| Compound | Symmetry | System | Method | Remark | Result | experimental value |
|---|---|---|---|---|---|---|
| LaYAl2O6 | Imm2 | neutral Al-on-Y antisite, 40-atom cell | r2SCAN meta-GGA | - | mean outward relaxation of the nearest neighbours around the defect -0.304 Å; largest atomic shift in the host crystal 0.555 Å | - |
| reidite (ZrSiO4) | I41/a | neutral O vacancy, 24-atom cell, from the pure elements | DFT-LDA | doubtful: it includes the strain energy of another functional's geometry | E_form 6.45 eV | - |
| Ga2GeSe | R3m | Zn_Ga center (next to 3 Ge and 1 Se), substituted fraction x = 1/32 | PBE+D3(BJ) | - | lattice parameter a 4.108 Å; c-axis length 19.80 Å; average of the 4 shortest interatomic distances from the doping site 2.431 Å; relative variation of the volume per atom -0.152 % | - |
| FeSi-type osmium monosilicide | - | V_Si (q = 0) center, supercell size: 32 atoms, chemical potential limit: Si-rich | PET-OMat-S (machine-learned potential) | - | E_form 2.43 eV | - |
| AlNbO4 (aluminium niobate) | Cmmm | (010) surface plane, 9.7 Å thick | DFT-LDA | doubtful | separation of the closest pair of atoms 1.821 Å | - |
| ZrHfN2 | P4/mmm | V_Hf (q = 0) center, +1% biaxial (001) strain, 32-atom supercell, elemental reference states | DFT (PBEsol) | doubtful | E_form 2.94 eV | - |
| Al3GaO6 | R3 | Si_Ga center, substituted fraction x = 1/4 | DFT (PBEsol) | - | theoretical largest energy gap near the Fermi level 4.584 eV; theoretical energy gap between occupied and unoccupied states 0.000 eV | Al3GaO6 (alloy, R-3c): band gap 7.88 eV (film, XPS energy-loss onset) |
| rock salt hafnium mononitride | - | Mo_Hf center, substituted fraction x = 1/16 | DFT (PBEsol) | - | DOS near E_F (about ±0.4 eV) 0.282 states/eV per atom | - |
| Heusler Co2MnSi | Fm-3m | - | revPBE | - | avg. Fermi velocity v_F 5.349 10⁵ m/s; max. atomic spin moment m_s 2.812 μB | ordered moment 3.57 μB (Heusler, for Mn) |
| NbSe2 | P63/mmc | - | PBE+D3(BJ) | - | volume per atom 20.6 A^3/atom | volume 21.44 Å³/atom (diffraction) |
| wurtzite AlAs | P63mc | (11-20) surface, 16.0 Å film | DFT (PBE) | doubtful: it includes the strain energy of another functional's geometry | surface energy per unit area 0.64 J m⁻² | - |
| VW2 | - | (001) film, about 13 Å thick ({110} on the underlying cubic axes), with Re for the outermost W | r2SCAN meta-GGA | - | DOS near E_F (about ±0.2 eV) 0.559 states/eV per atom | - |
| cubic boron phosphide(110) | - | 8.0 Å thick | DFT-LDA | doubtful: it includes the strain energy of another functional's geometry | surface energy per unit area 2.37 J m⁻² | - |
| Al3Ga4As7 | R3m | - | BLYP | - | theoretical largest energy gap near the Fermi level 0.771 eV; theoretical energy gap between occupied and unoccupied states 0.771 eV | - |
| In4S5Se | C2 | Se_S (q = 0) center (site 3 of 3), pure-element reservoirs, 40-atom supercell | r2SCAN+D3(BJ)-ATM | - | E_form 0.35 eV | - |
| Ni2PtCoSi4 | P21/m | - | DFT (PBE) | - | volume per atom 12.9 A^3/atom | - |
| Al10MoNb | R-3 | Si_Al center (next to 9 Al and 3 Mo), substituted fraction x = 1/40 | DFT (PBE) | - | substitution energy 0.42 eV | - |
| AlPO4 | I-4 | (100) surface, 5.1 Å film | DFT (PBE) | doubtful: it includes the strain energy of another functional's geometry | surface energy per unit area 0.61 J m⁻² | - |
| NbTaTiC3 | I4mm | V_C (q = 0) center (next to 1 Nb, 4 Ta and 1 Ti), pure-element reservoirs, 30-atom supercell | r2SCAN meta-GGA | - | E_form 0.66 eV | - |
| Nb2CN(11-20) | P3m1 | 8.1 Å thick | PW91 | - | DOS near E_F (about ±0.2 eV) 0.541 states/eV per atom | - |
| Al4ZnCdO8 | F-43m | - | HSE06@PBE | - | theoretical largest energy gap near the Fermi level 4.750 eV; theoretical energy gap between occupied and unoccupied states 4.750 eV | - |
| ZnCdTe2(11-20) | P3m1 | 6.6 Å thick | DFT (PBEsol) | - | VBM depth below vacuum 5.47 eV | - |
| W4Se5Te3 | P3m1 | P_Se center (site 2 of 5), doped with 20% phosphorus | DFT (PBE) | doubtful | net spin magnetic moment per cell 0.336 μB; max. atomic spin moment m_s 0.178 μB | - |
| WTa3O8 | C2/m | - | DFT (PBE) | - | DOS near E_F (about ±0.4 eV) 0.422 states/eV per atom | - |